We ran PET-OMat-S (machine-learned potential) on MnCo3 (Pm-3m, cubic) and found that its volume is 10.3 Å³/atom.
We ran CHGNet 0.3.0 (machine-learned potential) on Hf3WO8 (Pmmm, orthorhombic) (biaxially strained by +2% in the (001) plane) and found that its volume is 11.1 Å³/atom.
When Sr2InVS6 (Pmm2, orthorhombic) (pressure: 4 GPa) is calculated with PET-OMAD-S (machine-learned potential), the volume is 22.1 Å³/atom.
When PbSi5C2Ge4 (Pm) is calculated with PET-MAD-S 1.6 (machine-learned potential), the volume is 18.5 Å³/atom.
When PbHfO2S (P4/mmm, tetragonal) is calculated with RPBE, the volume is 18.2 Å³/atom.
When ordered W0.25Mo0.75O3 (Pm, monoclinic) is calculated with rVV10, the volume is 12.9 Å³/atom.
We ran rev-vdW-DF2 on Nb3MoSe6Te2 (Pm, monoclinic) and found that its volume is 22.9 Å³/atom.
We ran DFT-PBEsol on HfMoSi (Ima2, orthorhombic) and found that its volume is 16.0 Å³/atom.
When ordered KTa0.5Nb0.5O3 (Pm, monoclinic) (biaxially strained by -3% in the (001) plane) is calculated with DFT-PBEsol, the volume is 12.5 Å³/atom.
We ran SevenNet-l3i5 (machine-learned potential) on LaGdCuO4 (Cmcm, orthorhombic) and found that its volume is 13.9 Å³/atom.
We ran SevenNet-l3i5+D3(BJ) (machine-learned potential) on MgNiTi2O6 (R3, rhombohedral) (biaxially strained by +2% in the (0001) plane) and found that its volume is 10.5 Å³/atom.
We ran WC on antiperovskite Ca3PbO (Pm-3m) and found that its volume is 22.2 Å³/atom. Experimentally, it has a volume of 22.77 Å³/atom (diffraction).